Computed values

We ran GGA-PBE on Hg4SSeTe2 (No. 160) and found that its ΔHf is -0.14 eV per atom.
We ran GGA-PBEsol on tetragonal PbTiO3 (No. 99) (at p = 5 GPa) and found that its volumetric change is -5.207 %.
We ran Tersoff (force field) on 4H-SiC (No. 186) ((0001) biaxial strain, ε = +1%) and found that its wavenumber of the lowest-lying optical phonon at the Brillouin zone centre (negative if imaginary) is 232.0 cm⁻¹.
We ran BLYP on cubic TiH2 (at p = 3 GPa) and found that its volume is 7.3 Å^3/atom. In the lab, TiH2 (Fm-3m) at ambient pressure shows a volume of 7.42 Å³/atom (diffraction).
We ran LDA on GeBr4 (No. 215) (+4.5% biaxial (001) strain at constant perpendicular cell length) and found that its conduction-band effective mass is 0.42 m₀.
We ran r²SCAN on RbH2PO3Te (No. 8) (remark: doubtful) and found that its harmonic average of the effective mass of holes over crystal directions is 1.588 m₀.
When SnCdO2 (P4mm) is calculated with SevenNet-l3i5 (machine-learned potential) (remark: doubtful: it includes the strain energy of another functional's geometry), the ΔHf is -0.99 eV per atom.
When Sr2HfTiO6 (No. 38) (+1.5% biaxial (001) strain at constant perpendicular cell length) is calculated with LDA, the conduction-band effective mass is 2.66 m₀.